Simulation summary

θ-alumina by PBEsol => mean atomic volume 10 Å3/atom; vs observed: volume = 9.37 Å³/atom (diffraction)
cubic Ag2O in Pn-3m by SevenNet-0 (machine-learned potential) => mean atomic volume 19 Å3/atom; vs observed: volume = 17.50 Å³/atom (diffraction)
scandium aluminate in R3c by r2SCAN => mean atomic volume 10 Å3/atom; vs observed: ScAlO3 (Pnma): volume = 9.30 Å³/atom (diffraction)
BaNi2Bi2O8 in R-3 by PBE => mean atomic volume 17 Å3/atom
molybdenum trioxide in P6/mmm by LDA+U => mean atomic volume 15 Å3/atom; vs observed: MoO3 (Pnma): volume = 12.68 Å³/atom (293 K, diffraction)
glaserite-type K3NaSe2O8 in P-3m1 by r2SCAN => mean atomic volume 16 Å3/atom; vs observed: volume = 16.29 Å³/atom (diffraction)
Cd5S2Se2Te in I-4m2 by PBEsol => mean atomic volume 28 Å3/atom
cubic barium stannate in Pm-3m by optB88-vdW (remark: doubtful) => mean atomic volume 15 Å3/atom; vs observed: volume = 13.87 Å³/atom (diffraction)
Si2GeC in Cm by PBEsol => mean atomic volume 15 Å3/atom
orthorhombic perovskite yttrium scandate by PBEsol => mean atomic volume 12 Å3/atom
Ni3Sn2S2 in R-3m by RPBE => mean atomic volume 18 Å3/atom; vs observed: volume = 16.25 Å³/atom (diffraction)
Re3MoO12 in P4/mmm by MACE-MPA-0 (machine-learned potential) => mean atomic volume 14 Å3/atom
BaSrTiSnO6 in F-43m by PBEsol => mean atomic volume 13 Å3/atom
SiC7 in Amm2 by GFN1-xTB (tight binding) => mean atomic volume 7 Å3/atom
BaCaMg8Y2 in P3m1 by PET-MAD-S 1.6 (machine-learned potential) => mean atomic volume 29 Å3/atom
Mg3Zn2O5 in Immm by PBEsol => mean atomic volume 10 Å3/atom